{"compound": "RuPd3SiGe3", "space_group": "Pm", "method": "vdW-DF-cx", "volume [Å³/atom]": 15.5}
{"compound": "SnRh8", "space_group": "#139", "method": "r2SCAN meta-GGA", "volume [Å³/atom]": 14.4}
{"compound": "Al2Te2Se", "space_group": "#109", "method": "DFT (PBEsol)", "volume [Å³/atom]": 33.9}
{"compound": "Sc2Te3", "space_group": "#148", "method": "SevenNet-l3i5 (machine-learned potential)", "volume [Å³/atom]": 30.6, "experimental value": "Sc2Te3 (Fddd): volume 29.41 Å³/atom (298 K, diffraction)"}
{"compound": "Ga6Se5S", "space_group": "Cm", "method": "SevenNet-l3i5+D3(BJ) (machine-learned potential)", "volume [Å³/atom]": 24.1}
{"compound": "CoFe2Mn2", "space_group": "#166", "method": "MEAM (force field)", "volume [Å³/atom]": 11.9}
{"compound": "MnP-type ZrTe", "space_group": "#62", "method": "vdW-DF-cx", "volume [Å³/atom]": 24.4, "experimental value": "volume 24.20 Å³/atom (293 K, diffraction)"}
{"compound": "SnPt2S6", "space_group": "C2/m", "method": "rev-vdW-DF2", "volume [Å³/atom]": 20.6}